First-principles data

## VCs3F8 (space group P6_3mc)
r2SCAN+U, for one domain at 0 K results
absolute value of the piezoelectric charge constant d33 along the c axis: 16.0 pC/N

## Ga3CuAs2Te2 (space group P-4m2)
HSE06 results
computed minimum vertical gap between the valence and conduction bands: 0.93 eV

## WYC2 (space group Pnma), pH: 7
a Pourbaix diagram (r2SCAN, with tabulated energies of ions and oxides) results
energy above the Pourbaix hull at pH = 7 and E = 1.23 V: 6.37 eV/atom
dissolved plus gaseous atom fraction on an O- and H-free basis (pH = 7, E = 1.23 V): 62 %
volume ratio of oxygen-containing solid products to the parent phase at pH 7 and 1.23 V: 1.4

## Mo2Zn3O9 (space group P2_1/m)
perturbation theory (r2SCAN+U) results
electronic contribution to the dielectric constant as entered in AMSET: 3.5

## Ga11Ca3 (space group Immm)
r2SCAN+rVV10, from the optical spectrum results
plasma frequency of the Drude term: 5.29 eV

## Cu2MgLa (space group P6_3/mmc)
r2SCAN results
line resistivity at 8 nm linewidth and 300 K (square cross-section, r2SCAN with any spin-orbit coupling correction): 39.1 micro-ohm cm
r2SCAN Drude scattering time τ of electrons at room temperature, including any SOC correction: 7.2 fs
Ziman resistivity ρe-ph at T = 77 K (r²SCAN plus SOC correction, if any): 7.13 micro-ohm cm
plasma frequency (r2SCAN, with any SOC correction): 4.36 eV
temperature coefficient of the phonon-limited resistivity at room temperature: 0.348 % per K
ratio of worst-direction to best-direction resistivity in r2SCAN, after any SOC correction: 2.35

## ordered Mg0.5Cd0.5Te0.75Se0.25 (space group C2)
ensemble Monte Carlo (on r2SCAN's valleys corrected by HSE06) results
drop in electron drift velocity from its peak to its value at twice the peak field: 31 %
peak drift velocity vp of electrons: 1.43 10⁷ cm/s
field strength at which the electron drift velocity rises to 90% of its maximum: 29 kV/cm
MC-simulated electron mobility μn along the applied field: 520 cm2/V·s
field E_peak of maximum electron drift velocity: 38 kV/cm
mean electron energy ⟨E⟩ (F = 100 kV/cm): 0.770 eV

## ScMnO3 (space group P2_1/c)
r2SCAN results
G: 72 GPa
Young's modulus E: 185 GPa

## fresnoite-type V3Rb2O8
HSE06, on the structure from r2SCAN+U, of the electrons alone, at long wavelengths results
Δn: 0.198
index of refraction (n): 1.762

## ordered Sc1.5Al0.5N (space group P6_3/mmc), element: Al, at: M
r2SCAN, harmonic results
single-axis r.m.s. atomic displacement √⟨u²⟩ of Al at T = 0 K (r2SCAN meta-GGA): 0.0637 Å
single-axis r.m.s. atomic displacement √⟨u²⟩ of Al at T = 298 K (r2SCAN meta-GGA): 0.115 Å

## PbPrNa (space group P6_3/mmc), (21-30) face
r2SCAN results
WF: 2.61 eV

## ZnN6 (space group C2)
r2SCANh results
computed band gap: 4.84 eV